* Li2TeIBr5 in Cm: optB88-vdW mean atomic volume 29 Å^3/atom
* ordered Ga0.8Al0.2Sb in I-4: LDA mean atomic volume 28 Å^3/atom
* orthorhombic CsPbBr3 in Pnma: r2SCAN mean atomic volume 38 Å^3/atom [experiment: volume = 39.83 Å³/atom (diffraction)]
* SrBa3Na4As4 in P-43m: r2SCAN mean atomic volume 34 Å^3/atom
* 2H-NbS2, -2.4% equibiaxial strain in (0001): HSE06+D3(BJ) mean atomic volume 17 Å^3/atom
* CsSbTeO6 in P312: r2SCAN+rVV10 mean atomic volume 18 Å^3/atom
* InAl2P2Sb in Imm2: r2SCAN mean atomic volume 25 Å^3/atom
* IrNaCs2Cl6 in Fm-3m: rev-vdW-DF2 mean atomic volume 27 Å^3/atom
* ZnTe in P6422, +2.4% biaxial strain in the (11-20) plane: LDA mean atomic volume 25 Å^3/atom [experiment: unstrained ZnTe (F-43m): volume = 28.22 Å³/atom (diffraction)]
* ordered In0.5Al0.5Se in C2/c: PBEsol mean atomic volume 25 Å^3/atom
* Hf2ZrN2 in C2/m: r2SCAN+D3(BJ)-ATM mean atomic volume 14 Å^3/atom
* ZnCuAu in P3m1: HSEsol mean atomic volume 14 Å^3/atom
* Ba2Au4ZnGaIn2 in C222, +2% biaxial strain in the (001) plane: MACE-MPA-0 (machine-learned potential) mean atomic volume 26 Å^3/atom
* CoV in Pm-3m: HSE06 mean atomic volume 12 Å^3/atom
* LaW2Ge2C in P4/mmm: HSE06 mean atomic volume 17 Å^3/atom
* ordered Ge0.25Si0.75 in P2/m: LDA mean atomic volume 20 Å^3/atom